Calculated properties

Bi3SbTe6, sheet, +1.2% uniaxial strain along a shortest lattice vector by revPBE+D3(BJ) → electron affinity χ 4.2 eV
MgZn3S2Se2 (space group P3m1), +3% uniaxial strain along [1-100], other dimensions held by SevenNet-0 (machine-learned potential) → strain-induced change in total energy 5.554 meV/atom, longitudinal stress in uniaxial tension (+) or compression (−) 2.556 GPa
Sn3CO8 (space group C2) by r2SCAN → electron band mass 0.34 m0
Ta2Si3Ge (space group Amm2) by AM05 → volume per atom 15 Å3/atom
VO (space group I4/mmm), at 4 GPa by MACE-MPA-0 (machine-learned potential) → volume per atom 11 Å3/atom; vs experimental value: VO (Fm-3m) at ambient pressure: volume = 8.57 Å³/atom (diffraction)
Ta2NbC3 (space group Immm) by PET-OMAD-S (machine-learned potential) (remark: without LO-TO splitting) → highest phonon wavenumber at q = 0 (without LO–TO splitting) 652 1/cm
Au3Cu3In2 (space group Amm2) by PET-OMAD-S (machine-learned potential) → formation energy per atom -0.1 eV/atom
Ti4S4Se3Te (space group P3m1) by PBE+D3(BJ) → volume per atom 20 Å3/atom
Pb2HfTiO6 (space group P4mm), -1% uniaxial strain along [001] by PBEsol → strain-induced change in total energy 0.562 meV/atom, longitudinal stress in uniaxial tension (+) or compression (−) -1.177 GPa
Cd7S5Se2 (space group R3m) by PBE → lattice parameter a 4.250 Å, lattice parameter c 72.94 Å, ρ_calc 4.826 g/cm3, nearest-neighbor distance averaged over all atoms 2.589 Å, shortest Cd–neighbor distance in the first coordination shell 2.566 Å, maximum distance from Cd to its first-shell neighbors 2.683 Å
TaNbV2O10 (space group Pm), +1.2% biaxial strain in the (100) plane by r2SCAN → volume per atom 13 Å3/atom
MoCoAl2 (space group P4/mmm) by PBEsol (remark: doubtful: the average over energy may be far from the value at the Fermi level itself, and can even change the other way) → DOS within ~0.2 eV of E_F 0.622 states/eV per atom
WMoS2Se2 (space group P-6m2), +1% biaxial strain in the (0001) plane by PET-OMat-S+D3(BJ) (machine-learned potential) → volume per atom 19 Å3/atom
Ta2O5 (space group Cmmm), -1.6% biaxial strain in the (001) plane by PBEsol → maximum distance from Ta to its first-shell neighbors 2.160 Å, out-of-plane strain normal to (001) 0.176 %
Sr2TiSnO6 (space group P4mm) by r2SCAN (remark: doubtful: it includes the strain energy of another functional's geometry) → formation energy per atom -3.0 eV/atom
MgZnO2 (space group P4/mmm), -3% uniaxial strain along [110] by PBE → volume per atom 10 Å3/atom